How well do first-principles methods describe InBF4 (Pnma)?

Volume: calculated: r2SCAN+rVV10 14.75 Å³/atom; r2SCAN 15.4 Å³/atom | lab: 16.09 Å³/atom (diffraction)